Simulation summary

Within HSE06, TaNb2Au6Pb3 (No. 65) is found to have a computed band gap of 0.00 eV.
InTe (R-3m) (-1.6% biaxial strain in the (0001) plane) was studied in PBE0, where its computed band gap equals 1.65 eV. As measured, unstrained InTe (I4/mcm) has a band gap of 0.22 eV (polycrystal, optical absorption).
Within HISS, famatinite-type Cu3SbSe4 (remark: doubtful) is found to have a computed band gap of 0.26 eV. Measurements on it find a band gap of 0.3 eV.
ordered Ga0.25Al0.75As0.75Sb0.25 (No. 156) (+1.2% biaxial strain in the (0001) plane) was studied in LDA (remark: doubtful: the gap is so narrow that the bands may be crossed or inverted), where its computed band gap equals 0.03 eV.
LiCa2PSe (P4/mmm) (-1.5% biaxial strain in the (001) plane) was studied in DD-r²SCANH, where its computed band gap equals 2.61 eV.
Sc2PdGa3 (No. 156) was studied in r²SCAN+SOC, where its computed band gap equals 0.00 eV.
SnC2N2S2 (No. 2) was studied in LDA, where its computed band gap equals 2.26 eV. Experiment gives it an optical gap of 3.37 eV (powder, diffuse reflectance).
Within EV93, MgCd2AsClI2 (No. 6) is found to have a computed band gap of 1.52 eV.
Within PBEsol+DMFT, Ba6CoNi2Ge3 (No. 8) is found to have a computed band gap of 0.00 eV.
Within HSE06, In3Al2N2As3 (No. 160) (on the lattice of In3Al2N2P3) is found to have a computed band gap of 0.00 eV.
K2TaNbO6 (Imm2) was studied in OFR2, where its computed band gap equals 2.04 eV. In experiments on KTa0.5Nb0.5O3 (alloy), the band gap is 3.6 eV.
Within mTASK, vacancy-ordered double perovskite Cs2HfCl6 is found to have a computed band gap of 5.87 eV. When it is measured, the optical gap is 5.6 eV (powder, photoluminescence excitation maximum of the intrinsic 375 nm emission).
Within LDA, SnGeO4 (I-4m2) (-1% biaxial strain in the (001) plane) is found to have a computed band gap of 1.08 eV.
Within HLE17, ordered Al0.5Ga0.5Sb (No. 160) (1 + 1 superlattice) is found to have a computed band gap of 0.39 eV.
Within HSE06, NaLiZnSe2 (No. 8) is found to have a computed band gap of 2.19 eV.
Within HSE06, ordered Mg0.5Zn0.5O (No. 186) (at 3 GPa) is found to have a computed band gap of 3.49 eV. In the lab, Mg0.5Zn0.5O (alloy, P63mc) shows a band gap of 4.5 eV (film).